Cs2Li3At5 (C2/m) was studied in r2SCAN, where its volume equals 43 A^3/atom.
Within PBEsol, Cu2HgGeSe3Te (Cm) is found to have a volume of 24 A^3/atom.
Within r2SCAN, wurtzite-derived MoZn3N4 is found to have a volume of 12 A^3/atom. Experimentally, it has a volume of 12.33 Å³/atom (295 K, diffraction).
InSbS3 (Cmc21) (uniaxially strained by -2.4% along [010]) was studied in HSE06+D3(BJ), where its volume equals 22 A^3/atom.